formula; symmetry; case; lab value; functional; remark; result
HfPd4Al3; R-3m; Ta substituting for Hf, 1 in 4; -; PET-OMAD-S (machine-learned potential); -; energy of substitution 1.39 eV
AlAs₈Ga₆Ti; P1, #1; two dopants in close proximity; -; r²SCAN; -; "net spin magnetisation per cell 2 Bohr magnetons; maximum local spin moment 0.867 Bohr magnetons"
Cu2HgSnS4; Pmn21; -; Cu2HgSnS4 (I-42m): band gap 0.83 eV (powder, UV/Vis/NIR diffuse reflectance); GGA-PBEsol; -; calculated energy gap 0.00 eV
Pb4SSe2Te; C2/m; -; -; r²SCAN; doubtful; directionally averaged hole effective mass (harmonic mean) 0.149 mₑ
stannite Cu2HgSiTe4; I-42m; (100) surface, 6.1 Å film; -; r²SCAN; -; calculated E_g^dir 0.827 eV
Cr₈Nb₃W; P3m1, #156; zirconium atom occupying a niobium lattice site (next to 12 Cr, 3 Nb and 1 W), 1/9 substitution; -; HSE; -; energy of substitution 0.16 eV
AlSiY; P31m, #157; neutral silicon antisite on the aluminum site, vs. pure elements, 54 atoms/cell; -; PET-OMAD-S (machine-learned potential); -; formation enthalpy 0.33 eV
As₂BaCa; P6̄m2, #187; germanium atom occupying an arsenic lattice site, 1/16 substitution; -; optB88-vdW; doubtful: it includes the strain energy of another functional's geometry; energy of substitution 1.45 eV
GaIrLaY; -; (010)-oriented slab, around 10 Å in thickness, indices relative to the ordered structure's axes; -; r²SCAN; -; density of electronic states g(E) within roughly 0.2 eV on either side of the Fermi level 0.759 states/eV per atom
Na2LiCoH6; -; (110) film, about 7 Å thick; -; r²SCAN; -; calculated energy gap 2.14 eV
CdO₆Sb₂; P3̄1m, #162; neutral vacancy on the oxygen sublattice, 27-site supercell; -; GGA-PBEsol; -; "average outward breathing displacement of the defect's nearest neighbours -0.072 Å; largest displacement of a host atom 0.103 Å"
GaLiSe₄Zn₂; I4̄2m, #121; aluminum atom occupying a gallium lattice site, 1/4 substitution; -; r²SCAN+D3(BJ); -; energy of substitution -0.78 eV
Au₂BiCu₂Sn; I4mm, #107; silver atom occupying a gold lattice site (next to 1 Au, 4 Bi, 4 Cu and 1 Sn), 1/10 substitution; -; r²SCAN; -; density of electronic states g(E) within roughly 0.4 eV on either side of the Fermi level 0.335 states/eV per atom
RhRu₅Ta₆; C2/m, #12; (110) surface plane, 8.1 Å thin film; -; r²SCAN+SOC; -; density of electronic states g(E) within roughly 0.2 eV on either side of the Fermi level 0.798 states/eV per atom
V₈W; I4/mmm, #139; chromium atom occupying a vanadium lattice site (14-fold site), 1/24 substitution; -; r²SCAN+rVV10; -; energy of substitution 0.16 eV
AsCs₂Tl; P2₁/m, #11; (010) surface plane, 9.9 Å thin film; -; r²SCAN; -; electron affinity χ 1.67 eV
BaPt2Zn2; I4/mmm; K substituting for Ba, 1 in 5; -; HSE; -; density of electronic states g(E) within roughly 0.4 eV on either side of the Fermi level 0.273 states/eV per atom
AlMg₆Zn; P3m1, #156; neutral zinc antisite on the magnesium site (site 2 of 2), vs. pure elements, 72 atoms/cell; -; HSE; doubtful: it includes the strain energy of another functional's geometry; formation enthalpy 0.01 eV
Ir₄LaSe₈; R3̄m, #166; chlorine atom occupying a selenium lattice site (site 1 of 2), 1/16 substitution; -; MS-PBEl; -; density of electronic states g(E) within roughly 0.4 eV on either side of the Fermi level 0.281 states/eV per atom
HfZr3S8; -; sheet; -; N12-SX; -; "calculated max. energy gap near E_F 2.102 eV; calculated energy gap between occupied and unoccupied states 2.102 eV"
Mo₄Nb₄W₃; C2/m, #12; (110) surface plane, 8.9 Å thin film; -; HSE; doubtful: it includes the strain energy of another functional's geometry; specific surface energy 3.25 J/m²
Cd₃PbSe₂Te₂; Cm, #8; arsenic atom occupying a tellurium lattice site (next to 4 Cd), 1/8 substitution; -; PET-OMat-S (machine-learned potential); -; energy of substitution 1.12 eV
AlLa₂Rh₃Si₄; P4̄m2, #115; neutral vacancy on the silicon sublattice (site 2 of 3), vs. pure elements, 30 atoms/cell; -; GGA-PBEsol; -; formation enthalpy 2.06 eV
Al₅CoNi₂Ru₂; P4mm, #99; (110) surface plane, 8.3 Å thin film; -; rev-vdW-DF2; doubtful: it includes the strain energy of another functional's geometry; specific surface energy 2.18 J/m²
CuFeO₃; R3̄, #148; -; -; r²SCAN; not the ground state; maximum local spin moment 1.891 Bohr magnetons
Au₂CuNi₃Sn₆; P3̄m1, #164; neutral vacancy on the nickel sublattice (next to 2 Au and 6 Sn), vs. pure elements, 36 atoms/cell; -; r²SCAN; -; formation enthalpy 0.56 eV
Al₄As₇In₃; Cm, #8; neutral vacancy on the arsenic sublattice (site 5 of 7), vs. pure elements, 42 atoms/cell; -; GGA-PBEsol; doubtful; formation enthalpy 2.32 eV
F₆MoZn; R3̄, #148; (112̄0) surface plane, 7.8 Å thin film; -; HSE12s; -; magnetic moment 0.25 μB/atom
Zr4CoPt; I422; -; -; r²SCAN; -; density of electronic states g(E) within roughly 0.2 eV on either side of the Fermi level 1.257 states/eV per atom
In₅Ti₂; P4/mbm, #127; cadmium atom occupying an indium lattice site (site 2 of 2), 1/20 substitution; -; r²SCAN; -; "cell parameter a 10.04 Å; c 2.983 Å; average distance from the dopant site to its 10 nearest neighbors 3.049 Å; change in cell volume per atom -0.094 %"
MgY3N; R-3c; -; -; r²SCAN; -; average volume per atom 23.2 Å³/atom
Cu₉Pd₂Pt; P4/mmm, #123; neutral vacancy on the palladium sublattice, vs. pure elements, 48 atoms/cell; -; GGA-PBEsol; -; formation enthalpy 1.94 eV